When Ni3Ag2In (C2) (external pressure of 10 GPa) is calculated with DFT (r2SCAN), the N(E) within ~0.2 eV of E_F is 0.694 states/eV per atom. When In3S4 (Fd-3m) (+2% biaxial strain in the (001) plane, other dimensions held) is calculated with TASK, the N(E) within ~0.4 eV of E_F is 0.338 states/eV per atom. When AsSeF (P2_1) is calculated with SevenNet-0+D3(BJ) (machine-learned potential), the heat of formation is -0.84 eV atom⁻¹. When C4H5N3O2 (P1) at ambient pressure is measured, the volume is 9.69 Å³/atom (105 K, diffraction). When C4H5N3O2 (P1) (external pressure of 1.5 GPa) is calculated with r2SCAN+D4, the atomic volume is 8.6 Å3/atom.